HfTe5 (hafnium pentatelluride), sheet by PBEsol → electron affinity 4.4 eV
(11-20)-oriented As1 Ga1 S1 Zn1 surface (R3m, #160), 9.8 Å thin film by SG4 → electron affinity 3.7 eV
ordered HfS1.5Se0.5 (P-3m1, #164), sheet, 1 monolayer by r2SCAN+D3(BJ) → electron affinity 5.1 eV
(110)-oriented ordered RbCl0.8I0.2 surface (I4/mmm, #139), 10.1 Å thin film by vdW-DF-cx → electron affinity 1.6 eV
Pb2CdSTe2 (P-3m1), (10-10) surface, 11.3 Å film by r2SCAN+rVV10 → electron affinity 4.2 eV
(001)-oriented Mg1 Na1 O2 Rb1 surface (C2/c, #15), 9.3 Å thin film by LDA → electron affinity 2.1 eV
(001)-oriented Cd1 Ge1 K2 Se4 surface (I-42m, #121), 10.2 Å thin film by r²SCAN → electron affinity 5.3 eV
SnSe (tin selenide) (P21/m, #11), sheet, 4 ML by r2SCAN+rVV10 (remark: doubtful: the cells may differ in a second way, such as a distortion that only some of them made, so their differences needn't come from the stated change) → electron affinity 3.6 eV; vs observed: SnSe (orthorhombic (GeS-type, Pnma)): electron affinity = 4.03 eV ((100) face, photoemission plus optical absorption)
(100)-oriented Bi1 Lu1 O4 surface (P21/c, #14), 7.6 Å thin film by TASK → electron affinity 4.3 eV
TaAsO5, (100) film, about 10 Å thick (on the ordered crystal's own axes), with Se for the outermost O by MS0 → electron affinity 4.7 eV
(11-20)-oriented I1 Mg1 O6 Tl1 surface (P312, #149), 10.4 Å thin film by r²SCAN → electron affinity 6.9 eV
HgInPSe (R3m), (11-20) surface, 10.5 Å film by WC → electron affinity 4.3 eV
(11-20)-oriented Pb3 S1 Sn2 Te4 surface (R3m, #160), 4.4 Å thin film by HSE06 → electron affinity 3.4 eV
(100)-oriented ordered Ba0.5Ca0.5Te2 surface (P4/nbm, #125), 3.4 Å thin film by r2SCAN+D3(BJ)-ATM → electron affinity 3.6 eV
(010)-oriented LiC2HO2 surface (P-1, #2), 9.4 Å thin film by PBEsol → electron affinity 3.3 eV
(010)-oriented Al1 Ga3 N6 Sc2 surface (Cmmm, #65), 6.4 Å thin film by r2SCAN+rVV10 → electron affinity 3.5 eV